Simulation summary

r2SCAN+rVV10 gives zincblende ZnS(110) surface (film thickness 7.6 Å) an IP of 6.33 eV. When it is measured, the ionisation energy is 7.5 eV ((110) face, photoemission).
DFT-LDA gives a sheet of BiSb3S2Te4 an IP of 5.28 eV.